Simulation summary

| Compound | Symmetry | Functional | Result | measured |
|---|---|---|---|---|
| LiNiScS3 | P6322 | r2SCAN+rVV10 | maximal altermagnetic spin-splitting energy 0.30 eV; average altermagnetic spin splitting 0.039 eV; stabilization energy of the best altermagnetic state over the best non-altermagnetic state 30.9 meV per magnetic atom | - |
| Mg2Ru5Sn3 | I4/m, #87 | DFT (r2SCAN) | mean atomic volume 15.7 Å³/atom | - |
| Na4CuMn5O10 | P-1, #2 | DFT (r2SCAN) | formation energy per atom -1.92 eV per atom | - |
| Pb7Hg3S10 | R3m, #160 | r2SCAN+rVV10 | mean atomic volume 26.5 Å³/atom | - |
| BeSiP | R-3m | DFT (r2SCAN) | formation energy per atom -0.18 eV per atom | - |
| 3C-BaCrO3 | - | DFT (r2SCAN) | formation energy per atom -2.58 eV per atom | - |
| Mn2FeSi | F-43m, #216 | DFT (r2SCAN) | B_0 136 GPa | - |
| half-Heusler hafnium nickel tin | F-43m, #216 | DFT (PBE) | formation energy per atom -0.62 eV per atom | - |
| molybdenum trifluoride | R32, #155 | r2SCAN+U | density 4.33 g/cc; energy relative to competing phases 107 meV/atom | MoF3 (R-3c): density = 4.64 g/cm³ |
| YBeC | P6_3/mmc, #194 | DFT (r2SCAN) | density 4.97 g/cc; energy relative to competing phases 41 meV/atom; energy of cohesion 5.50 eV per atom; density of states at the Fermi level 0.37 per eV per atom | - |
| chromium oxide trifluoride | Cm, #8 | r2SCAN+U | net spin moment 0.20 μB/atom | - |
| TiCoH3 | Cmcm, #63 | DFT (r2SCAN) | density 5.33 g/cc; energy relative to competing phases 20 meV/atom; energy of cohesion 3.59 eV per atom; density of states at the Fermi level 0.30 per eV per atom | - |
| FeB3O6 | P63/mmc | r2SCAN+U | mean atomic volume 12.7 Å³/atom | - |
| aluminum phosphate | I-4, #82 | DFT (r2SCAN) | mean atomic volume 15.3 Å³/atom | volume = 12.94 Å³/atom (diffraction) |
| Sr2TiMoO6 | I4/m, #87 | r2SCANh | formation energy per atom -3.04 eV per atom | - |
| CsRu2O5F | Imma, #74 | DFT (r2SCAN) | density 5.44 g/cc; energy relative to competing phases 67 meV/atom; energy of cohesion 4.56 eV per atom; density of states at the Fermi level 0.15 per eV per atom | - |